When diniobium carbide (space group P-3m1) (under 3 GPa pressure) is calculated with PBE, the lattice parameter a is 3.124 Å, the unit-cell parameter c is 4.966 Å, the theoretical density is 7.825 g/cc, the avg. NN distance rNN is 2.191 Å, the d_min(Nb–first shell) is 2.191 Å and the largest Nb–ligand distance in the first coordination shell is 2.191 Å. Measurements on Nb2C (Mo2C type, P-3m1) at ambient pressure find a density of 7.85 g/cm³ (x-ray). Measurements on Nb2C (Mo2C type, pseudohexagonal, P-3m1) at ambient pressure find a = 3.128, c = 4.974 Å.
When Ba4Y2Mn7O15 (space group Cmmm) is calculated with PBE+U, the lattice parameter a is 4.097 Å, the cell length b is 51.61 Å and the unit-cell parameter c is 3.932 Å.
When FeCo7 (space group Cmm2) is calculated with PBE, the lattice parameter a is 4.982 Å, the cell length b is 8.137 Å, the unit-cell parameter c is 4.318 Å, the theoretical density is 8.886 g/cc and the avg. NN distance rNN is 2.472 Å.
We ran r2SCAN on Ru4Pt2NiAl7 (space group P4mm) (-2.4% uniaxial strain along [110]) and found that its lattice parameter a is 2.991 Å, its unit-cell parameter c is 20.62 Å, its theoretical density is 9.381 g/cc, its avg. NN distance rNN is 2.517 Å, its d_min(Pt–first shell) is 2.584 Å and its largest Pt–ligand distance in the first coordination shell is 2.999 Å.
When PtNiSi2 (space group Pmn21) (under biaxial strain of -0.8% in the (001) plane) is calculated with LDA, the lattice parameter a is 3.458 Å, the cell length b is 5.276 Å, the unit-cell parameter c is 5.773 Å, the theoretical density is 9.774 g/cc, the avg. NN distance rNN is 2.328 Å and the d_min(Si–first shell) is 2.324 Å.
When Ge2SbGaTe5 (space group P3m1) (under biaxial strain of +1.6% in the (0001) plane) is calculated with rev-vdW-DF2, the lattice parameter a is 4.262 Å, the unit-cell parameter c is 16.45 Å, the theoretical density is 6.255 g/cc, the avg. NN distance rNN is 2.944 Å, the d_min(Sb–first shell) is 3.015 Å and the largest Sb–ligand distance in the first coordination shell is 3.203 Å.
When Mo4SeTe7 (space group Pm) is calculated with PBE+D3(BJ), the lattice parameter a is 6.314 Å, the cell length b is 3.425 Å, the unit-cell parameter c is 13.17 Å, the theoretical density is 7.952 g/cc, the avg. NN distance rNN is 2.677 Å and the angle β between the conventional lattice vectors a and c is 96.13 degrees.
When MgCd2ZnSe4 (space group P3m1) is calculated with PBEsol, the lattice parameter a is 4.192 Å, the unit-cell parameter c is 13.78 Å, the theoretical density is 4.992 g/cc and the avg. NN distance rNN is 2.541 Å.
We ran PBE on GaAlN2 (space group P3m1) (under biaxial strain of +3% in the (0001) plane) and found that its lattice parameter a is 3.268 Å, its unit-cell parameter c is 15.18 Å, its theoretical density is 4.426 g/cc, its avg. NN distance rNN is 1.946 Å, its d_min(Al–first shell) is 1.909 Å and its largest Al–ligand distance in the first coordination shell is 1.964 Å.
When Pb4TeSe3 (space group Pm-3m) (uniaxial strain ε = -2.4% along [111]) is calculated with PBEsol, the lattice parameter a is 6.172 Å, the theoretical density is 8.436 g/cc, the avg. NN distance rNN is 3.086 Å, the d_min(Pb–first shell) is 3.086 Å, the largest Pb–ligand distance in the first coordination shell is 3.086 Å and the average transverse strain is 0.935 %.
We ran PBEsol on Gd2O2Te (space group I4/mmm) and found that its lattice parameter a is 3.925 Å, its unit-cell parameter c is 12.44 Å, its theoretical density is 8.215 g/cc and its avg. NN distance rNN is 2.490 Å. In the lab, it shows a = 3.96, c = 12.547 Å (powder X-ray diffraction).
When Ga4AlAs4Sb (space group Imm2) (uniaxial strain ε = -1.2% along [001]) is calculated with PBE, the lattice parameter a is 4.151 Å, the cell length b is 4.152 Å, the unit-cell parameter c is 28.73 Å, the theoretical density is 4.878 g/cc, the avg. NN distance rNN is 2.511 Å and the d_min(Sb–first shell) is 2.625 Å.
When a sheet of Mo2SSe3 is calculated with r2SCAN, the lattice parameter a is 3.284 Å, the cell length b is 5.686 Å, the avg. NN distance rNN is 2.468 Å, the thickness d from the bottommost to the topmost atom is 3.364 Å, the d_min(Mo–first shell) is 2.404 Å and the largest Mo–ligand distance in the first coordination shell is 2.541 Å.
We ran r2SCAN on alpha-NaOH (space group Cmcm) (+4.5% biaxial strain in the (001) plane) and found that its lattice parameter a is 3.521 Å, its cell length b is 11.45 Å, its unit-cell parameter c is 3.319 Å, its theoretical density is 1.986 g/cc, its avg. NN distance rNN is 1.406 Å and its largest Na–ligand distance in the first coordination shell is 3.034 Å. In the lab, NaOH (alpha, orthorhombic, Cmcm) shows a = 3.404 Å (300 K, Cmcm setting, synchrotron powder X-ray diffraction, on the paper's own axes). In the lab, unstrained NaOH (Cmcm) shows a density of 2.03 g/cm³.
We ran r2SCAN+D3(BJ) on 2H-WSSe (space group P63mc) (under biaxial strain of +1% in the (0001) plane) and found that its lattice parameter a is 3.265 Å, its unit-cell parameter c is 12.66 Å, its theoretical density is 8.378 g/cc, its avg. NN distance rNN is 2.456 Å, its d_min(Se–first shell) is 2.531 Å and its largest Se–ligand distance in the first coordination shell is 2.531 Å.
We ran PBE on MgZnO2 (space group R3m) (under biaxial strain of -4.5% in the (0001) plane) and found that its lattice parameter a is 3.123 Å, its unit-cell parameter c is 16.41 Å, its theoretical density is 4.372 g/cc, its avg. NN distance rNN is 1.955 Å, its d_min(Zn–first shell) is 1.975 Å and its largest Zn–ligand distance in the first coordination shell is 1.979 Å.
When BePdF6 (space group R-3) (under biaxial strain of -1.2% in the (0001) plane) is calculated with PBE, the lattice parameter a is 4.757 Å, the unit-cell parameter c is 12.82 Å, the theoretical density is 4.548 g/cc, the avg. NN distance rNN is 1.789 Å, the d_min(Be–first shell) is 1.766 Å and the largest Be–ligand distance in the first coordination shell is 1.766 Å.
We ran PBEsol on In2AlGaAs4 (space group P3m1) (at 3 GPa) and found that its lattice parameter a is 4.085 Å, its unit-cell parameter c is 13.49 Å, its theoretical density is 5.335 g/cc, its avg. NN distance rNN is 2.471 Å, its d_min(As–first shell) is 2.426 Å and its largest As–ligand distance in the first coordination shell is 2.594 Å.
When ScNbO4 (space group Cmmm) (-1.5% uniaxial strain along [010]) is calculated with PBE, the lattice parameter a is 6.700 Å, the cell length b is 6.815 Å, the unit-cell parameter c is 3.148 Å, the theoretical density is 4.664 g/cc, the avg. NN distance rNN is 2.007 Å and the d_min(O–first shell) is 1.964 Å.
When MoSTe (space group P3m1) (under biaxial strain of -0.5% in the (0001) plane) is calculated with PBE+D3(BJ), the lattice parameter a is 3.303 Å, the unit-cell parameter c is 25.78 Å, the theoretical density is 6.969 g/cc, the avg. NN distance rNN is 2.536 Å, the d_min(S–first shell) is 2.410 Å and the largest S–ligand distance in the first coordination shell is 2.434 Å.
When ZnGaAlO4 (space group Imma) is calculated with PBEsol, the lattice parameter a is 5.774 Å, the cell length b is 5.849 Å, the unit-cell parameter c is 8.243 Å, the theoretical density is 5.394 g/cc, the avg. NN distance rNN is 1.937 Å and the d_min(Ga–first shell) is 1.982 Å.
We ran PBE on RbCaBr2I (space group Pmma) (uniaxial strain ε = -1.2% along [001]) and found that its lattice parameter a is 8.513 Å, its cell length b is 5.711 Å, its unit-cell parameter c is 8.392 Å, its theoretical density is 3.356 g/cc, its avg. NN distance rNN is 3.078 Å and its d_min(Rb–first shell) is 3.687 Å.
We ran PBEsol on TiVSi2 (space group Immm) and found that its lattice parameter a is 3.416 Å, its cell length b is 4.223 Å, its unit-cell parameter c is 7.437 Å, its theoretical density is 4.797 g/cc, its avg. NN distance rNN is 2.518 Å and its d_min(Ti–first shell) is 2.539 Å.
We ran PBEsol on Hf2Zr2AuCu (space group C2/m) (-4.5% biaxial strain in the (010) plane) and found that its lattice parameter a is 11.15 Å, its cell length b is 3.375 Å, its unit-cell parameter c is 6.132 Å, its theoretical density is 11.95 g/cc, its avg. NN distance rNN is 2.826 Å and its d_min(Zr–first shell) is 2.809 Å.